Simulation summary

When V6CuAg3 intermetallic (#38) is calculated with LDA (remark: doubtful: it includes the strain energy of another functional's geometry), the energy relative to the composition-weighted average of V3Ag2 and V3Cu2 in their I4/mmm forms is 28.83 meV/atom.
When calcium gold antimonide (Ca2AuSb) (#225) is calculated with r2SCAN, the theoretical band gap E_g is 0.5 eV.
We ran MACE-MPA-0 (machine-learned potential) on LuIr intermetallic (#194) (+1.2% [0001] uniaxial strain) (remark: doubtful: it relaxed to a cell whose proportions differ from the given one's by over 8%) and found that its volume per atom is 22 Å³ per atom. Experiment gives unstrained LuIr (Pm-3m) a volume of 18.46 Å³/atom (diffraction).
When W2Nb intermetallic (#65) is calculated with PBEsol, the electron-phonon coupling parameter is 0.204 and the electronic MFP λ_e (T = 300 K) is 22.36 nm.
We ran PBEsol on CsTiO6Br (#149) (fixed CsTiO6I cell) (remark: without LO-TO splitting) and found that its highest-frequency Γ mode without LO–TO splitting is 641 cm⁻¹.
We ran LDA on SrCaGe2TeS3 (#6) and found that its directional harmonic mean hole mass ⟨1/m_h*⟩⁻¹ is 1.253 m_e.
We ran r2SCAN+D3(BJ)-ATM on potassium lutetium bismuth oxide (K3LuBi2O8) (#164) and found that its directional harmonic mean hole mass ⟨1/m_h*⟩⁻¹ is 0.916 m_e.
When wolframite-type GaTaO4 (P2/c) is calculated with TASK (remark: doubtful), the directional harmonic mean hole mass ⟨1/m_h*⟩⁻¹ is 2.191 m_e.
We ran MS1 on BaCa2La intermetallic (#123) and found that its E_form is 0.1 eV atom⁻¹.
When CdI2-type SiS2 (P-3m1) (+0.5% uniaxial strain along [11-20]) is calculated with ωB97X, the theoretical band gap E_g is 6.8 eV.
We ran PET-OMat-S+D3(BJ) (machine-learned potential) on TeSe2 (#5) (external pressure of 8 GPa) and found that its volume per atom is 22 Å³ per atom.
We ran HSE03 on gallium aluminum phosphide (GaAl2P3) (#71) and found that its electronic DOS in a window of about ±0.2 eV centered on the Fermi energy is 0.365 states/eV per atom.
We ran r2SCAN on Ca2Al3 intermetallic (#43) and found that its a is 10.18 Å, its lattice parameter b is 15.76 Å, its cell length c is 6.102 Å, its ρ_calc is 2.187 g/cc and its average distance from each atom to its closest neighbor is 2.853 Å.
When Bi3AsSe3Te3 (R3m) is calculated with BEEF-vdW, the E_form is -0.2 eV atom⁻¹.
When BiSb3SeTe5 (Pm) is calculated with r2SCAN+D3(BJ), the ρ_calc is 6.612 g/cc, the average distance from each atom to its closest neighbor is 2.991 Å, the a is 7.381 Å, the lattice parameter b is 4.263 Å, the cell length c is 10.59 Å and the angle between the a and c axes of the conventional cell is 103.3 deg.
We ran r2SCAN on Ca3AgIn2 intermetallic (#123) and found that its unscreened plasma energy averaged over polarisation directions is 5.830 eV, its intraband plasma energy for polarisation parallel to the basal plane is 5.968 eV, its ħω_p,c is 5.542 eV, its (ρλ)_avg over directions is 13.01 10⁻¹⁶ Ω m², its ρ_0λ within the basal plane is 12.27 10⁻¹⁶ Ω m² and its bulk resistivity × MFP, c direction is 14.77 10⁻¹⁶ Ω m².
We ran HSE06 on hexagonal Mg3BN3 and found that its a is 3.533 Å, its cell length c is 16.02 Å, its ρ_calc is 2.412 g/cc, its average distance from each atom to its closest neighbor is 1.737 Å, its shortest N–neighbor distance in the first coordination shell is 1.336 Å and its longest N–neighbour distance in the first coordination sphere is 2.040 Å. In experiments on it, a = 3.545, c = 16.035 Å (diffraction) and the density is 2.4 g/cm³ (hexagonal, Mg3BN3(I), low-pressure phase, calculated from lattice parameters).
When K4NiP2S8 (#2) is calculated with MACE-MPA-0+D3(BJ) (machine-learned potential), the E_form is -0.9 eV atom⁻¹.
When MgRuZn intermetallic (#74) is calculated with SCAN+rVV10, the electronic DOS in a window of about ±0.2 eV centered on the Fermi energy is 0.434 states/eV per atom.
We ran PBEsol on potassium strontium cadmium sulfide (K2SrCd2S4) (#12) and found that its θ_D from the mean sound velocity is 206.0 K.
We ran PBEsol on calcium copper oxide (Ca2CuO3) (#71) and found that its incompressibility is 123 GPa.
When Sn7Si9 (R3m) (on the lattice of Ge7Si9) is calculated with PBEsol, the electronic DOS in a window of about ±0.4 eV centered on the Fermi energy is 0.179 states/eV per atom.
When CsLuSe2 (P63/mmc) (on the lattice of CsLuS2) is calculated with PBEsol (remark: without LO-TO splitting), the highest-frequency Γ mode without LO–TO splitting is 216 cm⁻¹.
When Ta2MoSe4Te2 (#156) (-2.4% [11-20] uniaxial strain) is calculated with HSE06, the theoretical band gap E_g is 0.0 eV.